DFT results

crystal, symmetry, case, theory, remark, result, lab value
PdNiSi₄, P4/mmm, -, r2SCAN meta-GGA, -, "density of states within about 0.2 eV of the Fermi energy 0.293 states/eV per atom; Drude ħω_p (rms average over x, y and z) 5.425 eV; in-plane Drude plasma frequency 5.240 eV; ħω_p,c 5.778 eV; orientationally averaged ρλ figure of merit 13.55 10⁻¹⁶ Ω m²; ρλ figure of merit for basal-plane transport 14.89 10⁻¹⁶ Ω m²", -
Cu2Al3, P-3m1, +2% biaxial strain in the (0001) plane, WC, -, density of states within about 0.2 eV of the Fermi energy 0.282 states/eV per atom, -
WSi₂Ru, Fm3̄m, -, DFT (PBE), -, density of states within about 0.2 eV of the Fermi energy 0.893 states/eV per atom; average band velocity magnitude at E_F 4.479 10⁵ m/s; polycrystalline shear modulus in the Voigt-Reuss-Hill approximation 57.62 GPa; Young's modulus (Voigt–Reuss–Hill average) 159.7 GPa; elastic stiffness coefficient c11 347.8 GPa; elastic stiffness coefficient c12 175.2 GPa, -
Ti2AgAl, I4/mmm, -, DFT-LDA, -, density of states within about 0.2 eV of the Fermi energy 1.273 states/eV per atom; average band velocity magnitude at E_F 3.273 10⁵ m/s; largest local spin magnetic moment μ_spin 0.000 Bohr magnetons, -
bcc tantalum, -, ε_biax = +1% in the (001) plane, DFT (PBEsol), -, "density of states within about 0.2 eV of the Fermi energy 1.321 states/eV per atom; average band velocity magnitude at E_F 6.058 10⁵ m/s; Drude ħω_p (rms average over x, y and z) 9.004 eV; in-plane Drude plasma frequency 8.919 eV; ħω_p,c 9.171 eV; orientationally averaged ρλ figure of merit 4.163 10⁻¹⁶ Ω m²", "unstrained Ta (Im-3m): plasma energy 7.2 eV (295 K, Drude fit)"
rocksalt scandium monosulfide, -, +1.5% uniaxial deformation along [110], DFT (PBE), -, "density of states within about 0.2 eV of the Fermi energy 0.545 states/eV per atom; average band velocity magnitude at E_F 7.025 10⁵ m/s; Drude ħω_p (rms average over x, y and z) 6.439 eV; orientationally averaged ρλ figure of merit 8.844 10⁻¹⁶ Ω m²; strain energy per atom 1.381 meV atom⁻¹; uniaxial normal stress (compression negative) 1.664 GPa", -
B2 ScRu, Pm3̄m, -, PBEsol+SOC, -, density of states within about 0.2 eV of the Fermi energy 0.910 states/eV per atom; average band velocity magnitude at E_F 5.167 10⁵ m/s, -
YB6, Pm-3m, +3% biaxial strain in the (001) plane, DFT (PBEsol), -, density of states within about 0.2 eV of the Fermi energy 0.129 states/eV per atom; strain energy per atom 25.09 meV atom⁻¹; mean in-plane stress (negative in compression) 13.04 GPa, -
AsAlNP, Pmm2, -, optB88-vdW, -, density of states within about 0.2 eV of the Fermi energy 0.200 states/eV per atom; average band velocity magnitude at E_F 5.657 10⁵ m/s, -
face-centered cubic aluminum, -, -, DFT (PBE), -, density of states within about 0.2 eV of the Fermi energy 0.380 states/eV per atom; average band velocity magnitude at E_F 15.13 10⁵ m/s, -
epsilon-tantalum nitride, P6̄2m, -, WC, doubtful, density of states within about 0.2 eV of the Fermi energy 0.096 states/eV per atom, -
α-ThSi2-type lanthanum disilicide, -, -, DFT (PBEsol), -, "density of states within about 0.2 eV of the Fermi energy 0.515 states/eV per atom; Drude ħω_p (rms average over x, y and z) 5.286 eV; in-plane Drude plasma frequency 5.285 eV; ħω_p,c 5.287 eV; orientationally averaged ρλ figure of merit 12.09 10⁻¹⁶ Ω m²; ρλ figure of merit for basal-plane transport 12.28 10⁻¹⁶ Ω m²", -
AlB2-type TaB2, P6/mmm, -1% biaxial strain in the (11-20) plane, DFT (PBEsol), -, "density of states within about 0.2 eV of the Fermi energy 0.312 states/eV per atom; average band velocity magnitude at E_F 9.081 10⁵ m/s; Drude ħω_p (rms average over x, y and z) 9.252 eV; orientationally averaged ρλ figure of merit 5.762 10⁻¹⁶ Ω m²; strain energy per atom 3.839 meV atom⁻¹; mean in-plane stress (negative in compression) -6.907 GPa", -
Nb₂ZrTiN₄, P4mm, -, DFT (PBEsol), -, density of states within about 0.2 eV of the Fermi energy 0.422 states/eV per atom; polycrystalline shear modulus in the Voigt-Reuss-Hill approximation 164.8 GPa; Young's modulus (Voigt–Reuss–Hill average) 418.4 GPa; elastic stiffness coefficient c11 534.7 GPa; elastic stiffness coefficient c12 254.0 GPa; elastic stiffness coefficient c13 126.6 GPa, -
ZrTiGe2, R-3m, -, r2SCAN meta-GGA, -, density of states within about 0.2 eV of the Fermi energy 0.224 states/eV per atom; average band velocity magnitude at E_F 4.331 10⁵ m/s, -
MoRuNiAl, P4mm, fixed TaRuNiAl cell, DFT-LDA, -, density of states within about 0.2 eV of the Fermi energy 1.220 states/eV per atom; average band velocity magnitude at E_F 2.444 10⁵ m/s, -
NiCu₂Zn, P4/mmm, -, MS2, -, density of states within about 0.2 eV of the Fermi energy 0.266 states/eV per atom; average band velocity magnitude at E_F 6.817 10⁵ m/s, -
epsilon-hafnium dihydride, -, -, DFT (PBEsol), -, density of states within about 0.2 eV of the Fermi energy 0.168 states/eV per atom; polycrystalline shear modulus in the Voigt-Reuss-Hill approximation 35.34 GPa; Young's modulus (Voigt–Reuss–Hill average) 98.54 GPa; elastic stiffness coefficient c11 259.9 GPa; elastic stiffness coefficient c12 107.2 GPa; elastic stiffness coefficient c13 123.1 GPa, -
D022 titanium trialuminide, -, -, DFT (PBEsol), -, "density of states within about 0.2 eV of the Fermi energy 0.436 states/eV per atom; average band velocity magnitude at E_F 4.598 10⁵ m/s; Drude ħω_p (rms average over x, y and z) 4.245 eV; in-plane Drude plasma frequency 4.358 eV; ħω_p,c 4.009 eV; orientationally averaged ρλ figure of merit 14.27 10⁻¹⁶ Ω m²", -
NiCuAl₂, P4/mmm, fixed RuCuAl₂ cell, DFT (PBEsol), -, "density of states within about 0.2 eV of the Fermi energy 0.275 states/eV per atom; average band velocity magnitude at E_F 8.343 10⁵ m/s; Drude ħω_p (rms average over x, y and z) 6.691 eV; in-plane Drude plasma frequency 6.872 eV; ħω_p,c 6.314 eV; orientationally averaged ρλ figure of merit 10.41 10⁻¹⁶ Ω m²", -
WMoC, P3m1, -, DFT (PBE), -, density of states within about 0.2 eV of the Fermi energy 0.466 states/eV per atom; average band velocity magnitude at E_F 6.574 10⁵ m/s, -
NiAs-type nickel(II) sulfide, -, -, DFT (PBE), -, density of states within about 0.2 eV of the Fermi energy 0.674 states/eV per atom; polycrystalline shear modulus in the Voigt-Reuss-Hill approximation 22.97 GPa; Young's modulus (Voigt–Reuss–Hill average) 65.28 GPa; elastic stiffness coefficient c11 177.7 GPa; elastic stiffness coefficient c12 128.0 GPa; elastic stiffness coefficient c13 103.4 GPa, -
Ti₃AlGe, Pm3̄m, -, TPSS, -, density of states within about 0.2 eV of the Fermi energy 0.913 states/eV per atom, -
LiGa₃, Pm3̄m, -, DFT (PBEsol), -, density of states within about 0.2 eV of the Fermi energy 0.344 states/eV per atom; average band velocity magnitude at E_F 12.41 10⁵ m/s; polycrystalline shear modulus in the Voigt-Reuss-Hill approximation 23.24 GPa; Young's modulus (Voigt–Reuss–Hill average) 61.06 GPa; elastic stiffness coefficient c11 92.83 GPa; elastic stiffness coefficient c12 35.44 GPa, -
B1 scandium antimonide, -, -, DFT-LDA, -, density of states within about 0.2 eV of the Fermi energy 0.185 states/eV per atom; average band velocity magnitude at E_F 6.786 10⁵ m/s, -
MgCNi3, Pm-3m, +2% biaxial strain in the (001) plane, DFT-LDA, -, density of states within about 0.2 eV of the Fermi energy 0.870 states/eV per atom, -
fluorite-type NbH2, Fm-3m, -, DFT (PBEsol), -, "density of states within about 0.2 eV of the Fermi energy 0.321 states/eV per atom; average band velocity magnitude at E_F 5.572 10⁵ m/s; Drude ħω_p (rms average over x, y and z) 6.004 eV; orientationally averaged ρλ figure of merit 8.103 10⁻¹⁶ Ω m²", -
LaAuGe, P6₃mc, ε_biax = +1.5% in the (0001) plane, WC+SOC, doubtful, density of states within about 0.2 eV of the Fermi energy 0.171 states/eV per atom, -
LaB₆ (lanthanum hexaboride), Pm3̄m, at 10 GPa, WC, -, density of states within about 0.2 eV of the Fermi energy 0.121 states/eV per atom, -
AlB2-type zirconium diboride, -, at 2.5 GPa, WC, -, density of states within about 0.2 eV of the Fermi energy 0.102 states/eV per atom, -
AgCd, Pm-3m, "+2.4% uniaxial strain along [111], other dimensions held", r2SCAN meta-GGA, -, "density of states within about 0.2 eV of the Fermi energy 0.244 states/eV per atom; average band velocity magnitude at E_F 15.99 10⁵ m/s; Drude ħω_p (rms average over x, y and z) 9.250 eV; in-plane Drude plasma frequency 9.235 eV; ħω_p,c 9.280 eV; orientationally averaged ρλ figure of merit 9.117 10⁻¹⁶ Ω m²", -
L12 ZrIr₃, -, ε_biax = -1.5% in the (001) plane, revPBE, -, density of states within about 0.2 eV of the Fermi energy 0.692 states/eV per atom; average band velocity magnitude at E_F 5.155 10⁵ m/s; strain energy per atom 8.805 meV atom⁻¹; mean in-plane stress (negative in compression) -6.431 GPa, -